First-principles data

Crystal & Space group & Case & Method & Remark & Volume per atom [Å³ per atom] & experimental value \\
\hline
AgNaHI & P4mm & - & SevenNet-l3i5+D3(BJ) (machine-learned potential) & - & 23.5 & - \\
normal spinel MgAl$_2$O$_4$ & - & - & MACE-MPA-0 (machine-learned potential) & - & 9.7 & volume 9.42 Å³/atom (diffraction) \\
CsAgF$_2$ & P4/mmm & - & DFT-PBEsol & - & 20.7 & - \\
GaAl$_2$InO$_6$ & Cm & (001) biaxial strain, ε = +1% & DFT-PBE & - & 11.1 & - \\
In$_2$AlSb$_3$ & P3m1 & - & DFT-PBE & - & 34.3 & - \\
RbCa$_4$AsO$_3$ & P$\bar{6}$m2 & -0.8% uniaxial deformation along [0001] & DFT-PBE & - & 24.9 & - \\
ordered PbS$_{0.75}$Se$_{0.25}$ & R$\bar{3}$m & -2.4% uniaxial deformation along [0001] & DFT (LDA) & - & 24.9 & - \\
CrVO4-type VPO4 & Cmcm & - & DFT-PBE & not the ground state & 11.1 & volume 10.65 Å³/atom (diffraction) \\
zinc-blende GaSb & F-43m & - & DFT-PBEsol & - & 29.4 & - \\
AlPO$_4$ & P6$_3$mc & (0001) biaxial strain, ε = +1.2% & DFT-PBE & - & 18.1 & unstrained AlPO4 (P3221): volume 12.88 Å³/atom (298 K, diffraction) \\
KCuH$_3$ & I4/mcm & - & WC & - & 11.1 & - \\
ZrMoPt$_4$Si$_6$ & Pm & +1.5% uniaxial deformation along [001] & PET-OMat-S (machine-learned potential) & - & 15.8 & - \\